Simulation summary

crystal, space group, system, experiment, method, remark, volume per atom [Å3/atom]
AuCu2Sn4 intermetallic, C2/m, -, -, PBEsol, -, 20.6
ScAgSe2 (scandium silver selenide), P-3m1, +0.75% biaxial strain in the (10-10) plane, -, PBEsol, -, 20.9
Sc3Sn, Pm-3m, -, -, SCAN, -, 22.7
C14H18Ag2Cl4N2, C2/m, +1.5% biaxial strain in the (001) plane, -, r2SCAN+D3(BJ), -, 11.3
SnBr2I2, C2/c, at 1 GPa, -, PET-OMAD-S+D3(BJ) (machine-learned potential), -, 33.1
Mg2Co10As3P, C2, -, -, PBEsol, -, 12.3
BaCaZrTiO6, P4mm, -, -, r2SCAN, -, 13.6
CaOF, C2/m, -, -, HSE06, -, 13.2
delafossite ScCuO2, R-3m, -, volume 12.75 Å³/atom (diffraction), HSE06, -, 12.9
PtCu15, P-6m2, -, -, EAM (force field), -, 11.9
Cu2GeS3 (copper germanium sulfide), Imm2, -, -, PBEsol, -, 18.1
PdNb2Se6 (palladium niobium selenide), C2/m, -0.75% biaxial strain in the (100) plane, -, r2SCAN+D3(BJ), -, 21.6
In6N5As, P31m, -2.4% uniaxial strain along [11-20], -, BEEF-vdW, -, 17.9
Fe2PtPd2Ni2 intermetallic, C2/m, -, -, MACE-MPA-0 (machine-learned potential), -, 13.4
Pb2HfNbO6 (lead hafnium niobium oxide), Fm-3m, -, -, SevenNet-0 (machine-learned potential), -, 14.1
Cs2InCrCl6, Fm-3m, -, -, PBEsol, not the ground state, 28.9